Computed values

Q: What does HSE06 give for K2TaSCl5 in I4mm (on the lattice of Rb2TaSCl5)?
A: The calculated bandgap is 3.37 eV.

Q: What does GW (G0W0@r²SCAN) give for TaBiV2O10 in Amm2 (on the lattice of TaNbV2O10)?
A: The calculated bandgap is 2.50 eV.

Task: estimate the DD-RSH-CAM+SOC result for SrPbCl4 in P4/mmm.
Answer: calculated bandgap 5.01 eV

Task: estimate the r²SCAN+SOC result for Ta3MoGe2C2 in P3m1.
Answer: calculated bandgap 0.00 eV

Q: What does TASK give for AgBiSeF2 in Cmcm?
A: The calculated bandgap is 2.99 eV.

Task: estimate the SOGGA11-X result for 1T-HfS2 (-4.5% uniaxial strain along [11-20]).
Answer: calculated bandgap 3.03 eV
Measurements on unstrained HfS2 (P-3m1) find a band gap of 1.96 eV.

Q: What does TM give for HfAuCu in P4/nmm?
A: The calculated bandgap is 0.00 eV.

Task: estimate the AM05 result for Ru3Si in Fm-3m.
Answer: calculated bandgap 0.00 eV

Task: estimate the CAM-B3LYP result for 2H-WTe2 (+0.8% biaxial strain in the (0001) plane).
Answer: calculated bandgap 3.48 eV
When WTe2 (1T', 6-layer polytype) is measured, the band gap is 0.06 eV (quantum spin Hall monolayer on bilayer graphene/6H-SiC, scanning tunneling spectroscopy).

Q: What does HISS+SOC give for MgPb2SnSe4 in C2/m?
A: The calculated bandgap is 0.53 eV.

Q: What does PBEsol give for SrZnO2 in R-3m (-2% biaxial strain in the (10-10) plane)?
A: The calculated bandgap is 2.39 eV.
When SrZnO2 (Pnma) is measured, the band gap is 3.95 eV (nanostructure, optical absorption edge).

Q: What does GW (G0W0@r²SCAN) give for AgMgAsS4 in I-4?
A: The calculated bandgap is 3.02 eV.